Formula, Space group, System, Functional, Remark, Result, expt.
SnSi2GeO8, "P1, No. 1", -, r2SCAN, doubtful, hole effective mass mh* harmonically averaged over directions 3.284 m_0, -
3R graphite (carbon), -, "2D sheet, N = 2 layers", LDA, doubtful, WF 4.52 eV, "C (graphene): work function 4.5 eV (monolayer, neutral graphene)"
3R-MoS2, R3m, "sheet, 4 layers", vdW-DF2, doubtful, CBM depth below vacuum 4.96 eV, MoS2 (P63/mmc): electron affinity 4 eV
Zn5C2Te, "P31m, No. 157", "(0001) biaxial strain ε∥ = -2%, ordered-cell indexing", PBE, -, cell length a 6.257 Å; c 3.893 Å, -
lautite (CuAsS), "Pnma, No. 62", "(010) surface plane, 3.8 Å thick layer", PBE+D3(BJ), doubtful: it includes the strain energy of another functional's geometry, surface formation energy 0.63 J/m^2, -
RuCo2NiSi8, Cm, -, PBE, -, volume 13.7 Å^3/atom, -
SnSeS, "P1, No. 1", "2D sheet, 1 layer thick", PBE+D3(BJ), doubtful, ionization energy 6.33 eV, -
ordered AlP0.75Sb0.25, "Cm, No. 8", "neutral aluminum self-interstitial, vs. pure elements, 32 atoms/cell", PBEsol, -, E_form 2.59 eV, -
Li6VBr8, "Fm-3m, No. 225", -, LDA, -, heat of formation -1.65 eV per atom, -
PtNiCu6, "P4/mmm, No. 123", "iron substituting for platinum, 1 of 4 replaced", PET-OMat-S (machine-learned potential), -, energy of substitution 1.27 eV, -
cadmium metaarsenate, "P-31m, No. 162", "(11-20) surface plane, 7.3 Å thick layer", PBEsol, -, CBM depth below vacuum 6.09 eV, -
spinel cadmium aluminate, "Fd-3m, No. 227", "neutral hydrogen interstitial, vs. pure elements, 28 atoms/cell", PBEsol+D3(BJ), doubtful: it includes the strain energy of another functional's geometry, E_form 2.11 eV, -
antifluorite magnesium silicide, -, "(111) surface plane, 7.3 Å thick layer", RPBE, -, CBM depth below vacuum 2.54 eV, -
InBP2, "R3m, No. 160", "(11-20) surface plane, 3.7 Å thick layer", PBEsol, -, ionization energy 5.39 eV, -
Rh, Fm-3m, "(311) surface, 8.0 Å film", PBE, -, average DOS within approximately ±0.2 eV of the Fermi level 1.737 states/eV per atom, -
Si2N2O, Cmc21, -, PBEsol, -, volume 12.0 Å^3/atom, volume 11.70 Å³/atom (diffraction)